Calculated properties

At the GW (G0W0 from r²SCAN) level, alpha-SnS in #62 ((001) in-plane biaxial strain of +1.5%) shows a calculated Eg^dir of 1.893 eV. Experimentally, unstrained SnS (orthorhombic alpha, Pnma) has a smallest direct gap of 1.5 eV. According to LDA, Ga2Se3 in #62 (using the Sb2Se3 cell parameters) has a calculated Eg^dir of 0.517 eV. When unstrained Ga2Se3 (α, sphalerite, F-43m) is measured, the smallest direct gap is 2.1 eV. According to DD-RSH-CAM, BiInO2S in #99 (using the BiGaO2S cell parameters) has a calculated Eg^dir of 4.410 eV. At the BEEF-vdW level, Mg2CdHgSe4 in #82 shows a calculated Eg^dir of 1.109 eV. According to LDA, MgGeS3 in #148 has a calculated Eg^dir of 0.970 eV. According to HSE06, ZnHgPb2O6 in #146 has a calculated Eg^dir of 0.400 eV. According to HLE17, MgGaAlSeSTe2 in #1 ((010) in-plane biaxial strain of +1.5%) has a calculated Eg^dir of 2.262 eV. At the HSE06 level, Cd4Sn2SeTe5 in #156 (using the Pb4Sn2SeTe5 cell parameters) shows a calculated Eg^dir of 1.216 eV. At the LDA level, InAl4P5 in #160 shows a calculated Eg^dir of 1.970 eV. At the HSE06 level, Zn2SiO4 in #55 shows a calculated Eg^dir of 4.309 eV. In experiments on Zn2SiO4 (willemite, R-3), the band gap is 5.4 eV. At the PBEsol+D3(BJ) level, hexagonal La2O3 in #164 shows a calculated Eg^dir of 3.862 eV. In the lab, La2O3 (C-form, Ia-3) shows an optical gap of 5.6 eV (film, onset of strong absorption, UV absorption edge). According to HISS, NiO2F2 in P-1 (+2.4% uniaxial strain along [010], other dimensions held) has a calculated Eg^dir of 2.681 eV. According to GW (G0W0 from r²SCAN), Ge3Si5 in #121 has a calculated Eg^dir of 1.169 eV. At the HISS level, Cu2SnSiS4 in I-42m (on the lattice of Cu2CoSiS4) (remark: doubtful) shows a calculated Eg^dir of 1.269 eV. At the r2SCAN level, PbSn2S3 in #164 (using the PbSn2Se3 cell parameters) shows a calculated Eg^dir of 0.310 eV. At the optB88-vdW level, Cd3SeTe2 in #25 shows a calculated Eg^dir of 0.293 eV.